Simulation summary

crystal	space group	system	method	ionization energy [eV]	experiment
hexagonal WS2	P63/mmc, no. 194	freestanding sheet, 3-layer stack	HSE	5.54	WS2 (R3m): ionisation energy = 5.74 eV (film, 1 layer)